DFT results

- GaIn2P3 [P3m1, #156]: r²SCAN calculated maximum bandgap in the neighbourhood of the Fermi energy 1.032 eV, calculated gap between the highest occupied and lowest unoccupied levels 1.032 eV
- wurtzite GaP, neutral P vacancy defect, 36-atom host supercell: LDA calculated maximum bandgap in the neighbourhood of the Fermi energy 0.650 eV, calculated gap between the highest occupied and lowest unoccupied levels 0.000 eV; vs measured: GaP (P63mc): band gap 2.19 eV (nanostructure, film, 10 K, photoluminescence excitation)
- GeO8SiSn2 [Immm, #71], neutral Ge antisite on the Sn site, 24-atom host supercell: PBE0@PBE calculated maximum bandgap in the neighbourhood of the Fermi energy 3.799 eV, calculated gap between the highest occupied and lowest unoccupied levels 3.799 eV
- Al2AsSb [P-4m2, #115]: PBE calculated maximum bandgap in the neighbourhood of the Fermi energy 0.676 eV, calculated gap between the highest occupied and lowest unoccupied levels 0.676 eV
- SiS2-type BeBr2, neutral Br vacancy defect, 30-atom host supercell: HSE06@PBE (remark: doubtful) calculated maximum bandgap in the neighbourhood of the Fermi energy 2.521 eV
- Na2O3Si [Cmc2_1, #36]: LDA calculated maximum bandgap in the neighbourhood of the Fermi energy 4.004 eV, calculated gap between the highest occupied and lowest unoccupied levels 4.004 eV
- chalcopyrite CuAlS2 [I-42d]: PBE calculated maximum bandgap in the neighbourhood of the Fermi energy 1.624 eV, calculated gap between the highest occupied and lowest unoccupied levels 1.624 eV; vs measured: band gap 3.49 eV (chalcopyrite, direct)
- LaO3Y [P2_1/m, #11]: RPBE calculated maximum bandgap in the neighbourhood of the Fermi energy 4.113 eV, calculated gap between the highest occupied and lowest unoccupied levels 4.113 eV
- InN4Sc2Y [Pmm2, #25], biaxially strained by +2% in the ordered crystal's own (001) plane: LDA calculated maximum bandgap in the neighbourhood of the Fermi energy 0.621 eV, calculated gap between the highest occupied and lowest unoccupied levels 0.621 eV
- CdMg2O4Zn [R-3m, #166], neutral Mg antisite on the Cd site, 32-atom host supercell: WC calculated maximum bandgap in the neighbourhood of the Fermi energy 2.022 eV, calculated gap between the highest occupied and lowest unoccupied levels 2.022 eV
- MoSeTe [P-6m2], under -0.75% of biaxial strain in the (0001) plane: rev-vdW-DF2 calculated maximum bandgap in the neighbourhood of the Fermi energy 0.449 eV, calculated gap between the highest occupied and lowest unoccupied levels 0.449 eV
- C7Si [P-42m, #111], Ge atom occupying a Si lattice site, (001)-oriented, in-plane biaxial strain of -1%, 1 of 4 sites doped: r²SCAN calculated maximum bandgap in the neighbourhood of the Fermi energy 2.656 eV, calculated gap between the highest occupied and lowest unoccupied levels 2.656 eV
- CrCuS2 [R3m, #160], Zn atom occupying a Cr lattice site, 1/7 substitution: PBEsol calculated maximum bandgap in the neighbourhood of the Fermi energy 0.325 eV, calculated gap between the highest occupied and lowest unoccupied levels 0.000 eV; vs measured: CrCuS2 (R3m): band gap 0.83 eV (nanostructure, UV-vis-NIR absorption)
- Li5O5Ta [C2/m, #12]: HSE06@PBE calculated maximum bandgap in the neighbourhood of the Fermi energy 5.709 eV, calculated gap between the highest occupied and lowest unoccupied levels 5.709 eV
- wurtzite AlN [P63mc], C substituting for N, 25% C: PBE+D3(BJ) calculated maximum bandgap in the neighbourhood of the Fermi energy 2.416 eV, calculated gap between the highest occupied and lowest unoccupied levels 0.000 eV; vs measured: undoped AlN (2H, P63mc): band gap 6.05 eV (direct)
- NiO [R-3m, #166], neutral O vacancy defect, 28-atom host supercell: AM05 calculated maximum bandgap in the neighbourhood of the Fermi energy 0.265 eV, calculated gap between the highest occupied and lowest unoccupied levels 0.265 eV; vs measured: undoped NiO (R-3m): band gap 4.0 eV (powder, O K-edge x-ray emission and absorption)
- Bi3Sb3SeTe8 [P1, #1], neutral Sb antisite on the Bi site (site 2 of 3), 30-atom host supercell: HSE06 (remark: doubtful: differences from other cells or methods may come from unequal k-meshes, smearings or other settings) calculated maximum bandgap in the neighbourhood of the Fermi energy 0.353 eV, calculated gap between the highest occupied and lowest unoccupied levels 0.353 eV
- GeSi3 [Pmma, #51], P atom occupying a Ge lattice site, 12.5% P-doped: r²SCAN calculated maximum bandgap in the neighbourhood of the Fermi energy 0.645 eV, calculated gap between the highest occupied and lowest unoccupied levels 0.000 eV
- CdMgS2 [P3m1], Cu substituting for Cd, 1 in 9: HSEsol calculated maximum bandgap in the neighbourhood of the Fermi energy 1.643 eV, calculated gap between the highest occupied and lowest unoccupied levels 1.037 eV, M_tot per cell 1 Bohr magnetons, maximum site-projected spin moment 0.504 Bohr magnetons
- Ba2ISb [P3m1, #156], neutral Sb antisite on the I site, 36-atom host supercell: PBEsol calculated maximum bandgap in the neighbourhood of the Fermi energy 1.180 eV, calculated gap between the highest occupied and lowest unoccupied levels 0.015 eV
- InSi2TaO8 [I-4m2], Ti substituting for In, 1 in 4: PBEsol calculated maximum bandgap in the neighbourhood of the Fermi energy 3.302 eV, calculated gap between the highest occupied and lowest unoccupied levels 0.167 eV
- MgO2Sn [Pm, #6], In atom occupying a Sn lattice site (site 2 of 3), 1/6 substitution: rev-vdW-DF2 (remark: doubtful: the moment doesn't fit the electron count, so bands are partly filled on this k-mesh) calculated maximum bandgap in the neighbourhood of the Fermi energy 0.948 eV, calculated gap between the highest occupied and lowest unoccupied levels 0.000 eV
- K2NiF4-type Ba2O4Zr, Bi atom occupying a Zr lattice site, 1/5 substitution: vdW-DF-cx calculated maximum bandgap in the neighbourhood of the Fermi energy 1.820 eV, calculated gap between the highest occupied and lowest unoccupied levels 0.310 eV
- Mg2N4SiSn [I-4, #82], neutral Mg vacancy defect (site 1 of 2), 32-atom host supercell: revPBE calculated maximum bandgap in the neighbourhood of the Fermi energy 1.218 eV, calculated gap between the highest occupied and lowest unoccupied levels 0.509 eV